Within r2SCAN meta-GGA, AuAlS2 in P2/c, #13 is found to have a quadrupole coupling size (S) of 11.5 MHz and a highest NQR line (S) of 5.76 MHz.

Within HSE06 hybrid DFT, ramsdellite titanium dioxide in Pnma, #62 is found to have a calculated least direct gap of 4.28 eV and a calculated band gap with spin-orbit coupling of 4.14 eV. When TiO2 (TiO2(B)) is measured, the band gap is 3.0 eV (n-type). When TiO2 (anatase, I41/amd) is measured, the smallest direct gap is 3.98 eV (experiment quoted from earlier work).